Calculated properties

1. CoNi5O6 [P-3m1], -1.2% biaxial strain in the (0001) plane: SCAN calculated band gap 0.88 eV
2. MnFeCo2Ni4 [Pmm2]: r2SCAN magnetization M 1.61 Bohr magnetons per atom
3. C11b molybdenum digermanide: PBEsol (remark: without LO-TO splitting) ω_max(Γ) 264 1/cm
4. Fe3PtNi2 [C2/m], +1% biaxial strain in the (001) plane: PET-OMat-S (machine-learned potential) strain energy Es 2.016 meV atom⁻¹, mean in-plane stress (negative in compression) 2.635 GPa
5. Ga2AlSbAs2 [Cm], -2% biaxial strain parallel to (001): PBEsol volume 24.2 Å^3/atom
6. body-centered cubic elemental tantalum: PBE compression modulus 195 GPa; vs measured: bulk modulus 200 GPa (bcc)
7. SnSi4C5 [R3m], at 9 GPa: PET-MAD-S 1.6 (machine-learned potential) (remark: without LO-TO splitting) ω_max(Γ) 968 1/cm
8. B2 caesium chloride, +1% biaxial strain parallel to (111): revPBE+D3 volume 39.2 Å^3/atom; vs measured: unstrained CsCl (Pm-3m): volume 34.84 Å³/atom (diffraction)